{"compound": "Ba2TiSnO6", "space_group": "P4/mmm, no. 123", "method": "MACE-MPA-0 (machine-learned potential)", "elastic modulus C44 [GPa]": 92.22, "Poisson's ratio (Voigt–Reuss–Hill average)": 0.244, "v_L (polycrystal) [km/s]": 6.407, "transverse acoustic velocity v_T in polycrystalline form [km/s]": 3.730, "Debye temperature from elastic constants [K]": 513.1}
{"compound": "Sr2MnFeO6", "space_group": "P4/mmm", "method": "SevenNet-l3i5 (machine-learned potential)", "elastic modulus C44 [GPa]": 76.84, "Poisson's ratio (Voigt–Reuss–Hill average)": 0.257, "v_L (polycrystal) [km/s]": 6.040, "transverse acoustic velocity v_T in polycrystalline form [km/s]": 3.452, "Debye temperature from elastic constants [K]": 500.1}
{"compound": "InGaS2", "space_group": "P-6m2, no. 187", "method": "SevenNet-l3i5+D3(BJ) (machine-learned potential)", "elastic modulus C44 [GPa]": 5.67, "Poisson's ratio (Voigt–Reuss–Hill average)": 0.338}
{"compound": "RuFeSi4", "space_group": "R-3m, no. 166", "method": "PET-OMat-S (machine-learned potential)", "elastic modulus C44 [GPa]": 65.45}
{"compound": "Al4P3As", "space_group": "R-3m, no. 166", "method": "SevenNet-0 (machine-learned potential)", "elastic modulus C44 [GPa]": 64.73, "Poisson's ratio (Voigt–Reuss–Hill average)": 0.283, "v_L (polycrystal) [km/s]": 7.470, "transverse acoustic velocity v_T in polycrystalline form [km/s]": 4.110, "Debye temperature from elastic constants [K]": 533.6}
{"compound": "TiNbRu4Al2", "space_group": "P4/mmm, no. 123", "method": "PET-OMAD-S (machine-learned potential)", "elastic modulus C44 [GPa]": 105.0, "Poisson's ratio (Voigt–Reuss–Hill average)": 0.278, "v_L (polycrystal) [km/s]": 6.399, "transverse acoustic velocity v_T in polycrystalline form [km/s]": 3.546, "Debye temperature from elastic constants [K]": 488.1}
{"compound": "Ag2TaNbO6", "space_group": "R-3, no. 148", "method": "MACE-MPA-0 (machine-learned potential)", "elastic modulus C44 [GPa]": 66.89, "Poisson's ratio (Voigt–Reuss–Hill average)": 0.314, "v_L (polycrystal) [km/s]": 5.764, "transverse acoustic velocity v_T in polycrystalline form [km/s]": 3.003, "Debye temperature from elastic constants [K]": 430.3}
{"compound": "NaCuSe", "space_group": "P4/nmm, no. 129", "method": "PET-OMat-S (machine-learned potential)", "elastic modulus C44 [GPa]": 20.30, "Poisson's ratio (Voigt–Reuss–Hill average)": 0.292, "v_L (polycrystal) [km/s]": 3.771, "transverse acoustic velocity v_T in polycrystalline form [km/s]": 2.042, "Debye temperature from elastic constants [K]": 253.5}
{"compound": "In4AlP3Sb2", "space_group": "R3m", "method": "PET-OMat-S (machine-learned potential)", "elastic modulus C44 [GPa]": 21.93, "Poisson's ratio (Voigt–Reuss–Hill average)": 0.290, "empirical-model Hv [GPa]": 3.581, "v_L (polycrystal) [km/s]": 4.127, "transverse acoustic velocity v_T in polycrystalline form [km/s]": 2.243, "Debye temperature from elastic constants [K]": 242.6}
{"compound": "PtNi4", "space_group": "R-3m, no. 166", "method": "PET-OMat-S (machine-learned potential)", "elastic modulus C44 [GPa]": 80.82, "Poisson's ratio (Voigt–Reuss–Hill average)": 0.305, "v_L (polycrystal) [km/s]": 5.324, "transverse acoustic velocity v_T in polycrystalline form [km/s]": 2.819, "Debye temperature from elastic constants [K]": 409.3}
{"compound": "Sc2InGaO6", "space_group": "R3, no. 146", "method": "MACE-MPA-0+D3(BJ) (machine-learned potential)", "elastic modulus C44 [GPa]": 71.21, "Poisson's ratio (Voigt–Reuss–Hill average)": 0.310, "v_L (polycrystal) [km/s]": 7.080, "transverse acoustic velocity v_T in polycrystalline form [km/s]": 3.714, "Debye temperature from elastic constants [K]": 547.3}
{"compound": "FePt2Pd", "space_group": "P4/mmm, no. 123", "method": "PET-OMat-S (machine-learned potential)", "remark": "not the ground state", "elastic modulus C44 [GPa]": 97.01, "Poisson's ratio (Voigt–Reuss–Hill average)": 0.321, "v_L (polycrystal) [km/s]": 4.273, "transverse acoustic velocity v_T in polycrystalline form [km/s]": 2.195, "Debye temperature from elastic constants [K]": 298.1}
{"compound": "SiSn", "space_group": "P63mc, no. 186", "method": "optB88-vdW", "elastic modulus C44 [GPa]": 28.98, "Poisson's ratio (Voigt–Reuss–Hill average)": 0.231, "empirical-model Hv [GPa]": 5.485, "v_L (polycrystal) [km/s]": 4.868, "transverse acoustic velocity v_T in polycrystalline form [km/s]": 2.880, "Debye temperature from elastic constants [K]": 313.4}
{"compound": "CoCu5", "space_group": "P-3m1", "method": "MACE-MPA-0 (machine-learned potential)", "elastic modulus C44 [GPa]": 42.90, "Poisson's ratio (Voigt–Reuss–Hill average)": 0.331, "v_L (polycrystal) [km/s]": 4.836, "transverse acoustic velocity v_T in polycrystalline form [km/s]": 2.428, "Debye temperature from elastic constants [K]": 356.0}
{"compound": "TaCo6Ge6", "space_group": "P6/mmm, no. 191", "method": "MACE-MPA-0 (machine-learned potential)", "elastic modulus C44 [GPa]": 63.74, "Poisson's ratio (Voigt–Reuss–Hill average)": 0.319, "v_L (polycrystal) [km/s]": 5.650, "transverse acoustic velocity v_T in polycrystalline form [km/s]": 2.916, "Debye temperature from elastic constants [K]": 413.3}
{"compound": "rock-salt LaS", "space_group": "Fm-3m", "method": "DFT (LDA)", "elastic modulus C44 [GPa]": 22.92, "Poisson's ratio (Voigt–Reuss–Hill average)": 0.299, "v_L (polycrystal) [km/s]": 5.129, "transverse acoustic velocity v_T in polycrystalline form [km/s]": 2.748, "Debye temperature from elastic constants [K]": 316.6, "expt.": "Debye temperature 276 K (calorimetric, low-temperature specific heat)"}
{"compound": "Mg3Hg4S2Se5", "space_group": "R3m, no. 160", "method": "PET-OMAD-S (machine-learned potential)", "elastic modulus C44 [GPa]": 11.60}
{"compound": "MgGeO3", "space_group": "R-3", "system": "on the lattice of MgSnO3", "method": "rigid-ion Morse (force field)", "elastic modulus C44 [GPa]": 20.95, "Poisson's ratio (Voigt–Reuss–Hill average)": 0.295, "v_L (polycrystal) [km/s]": 5.487, "transverse acoustic velocity v_T in polycrystalline form [km/s]": 2.958, "Debye temperature from elastic constants [K]": 436.2, "expt.": "unstrained MgGeO3 (ilmenite structure, R-3): longitudinal speed of sound 7.97 km/s (polycrystal), transverse speed of sound 4.21 km/s (polycrystal)"}
{"compound": "hexagonal ZnSe", "method": "PET-OMAD-S (machine-learned potential)", "elastic modulus C44 [GPa]": 24.67, "Poisson's ratio (Voigt–Reuss–Hill average)": 0.303, "v_L (polycrystal) [km/s]": 4.383, "transverse acoustic velocity v_T in polycrystalline form [km/s]": 2.328, "Debye temperature from elastic constants [K]": 274.9, "expt.": "ZnSe (F-43m): longitudinal speed of sound 4.37 km/s, transverse speed of sound 2.46 km/s, Debye temperature 271 K (calorimetric, extrapolated to 0 K); ZnSe (sphalerite, F-43m): Poisson's ratio 0.28 (CVD material)"}
{"compound": "ZrTiCo2P2", "space_group": "P-4m2", "method": "PET-OMat-S+D3(BJ) (machine-learned potential)", "elastic modulus C44 [GPa]": 99.33, "Poisson's ratio (Voigt–Reuss–Hill average)": 0.265, "v_L (polycrystal) [km/s]": 7.191, "transverse acoustic velocity v_T in polycrystalline form [km/s]": 4.068, "Debye temperature from elastic constants [K]": 559.2}
{"compound": "MnCo2Pt3Ni2", "space_group": "P4mm, no. 99", "method": "MACE-MPA-0 (machine-learned potential)", "elastic modulus C44 [GPa]": 114.0}
{"compound": "Cu", "space_group": "Fm-3m", "method": "DFT-r2SCAN", "elastic modulus C44 [GPa]": 90.56, "expt.": "C44 75.7 GPa (fcc)"}
{"compound": "rock-salt TiN", "space_group": "Fm-3m, no. 225", "method": "DFT-PBEsol", "elastic modulus C44 [GPa]": 168.0, "Poisson's ratio (Voigt–Reuss–Hill average)": 0.231, "v_L (polycrystal) [km/s]": 10.16, "transverse acoustic velocity v_T in polycrystalline form [km/s]": 6.014, "Debye temperature from elastic constants [K]": 942.1, "expt.": "C44 163 GPa (cubic), Poisson's ratio 0.23 (298 K), longitudinal speed of sound 9.4 km/s (Brillouin scattering), transverse speed of sound 5.72 km/s (Brillouin scattering), Debye temperature 636 K (rock-salt (B1))"}
{"compound": "InS", "space_group": "P-6m2, no. 187", "method": "PET-OMat-S+D3(BJ) (machine-learned potential)", "elastic modulus C44 [GPa]": 11.49, "Poisson's ratio (Voigt–Reuss–Hill average)": 0.249}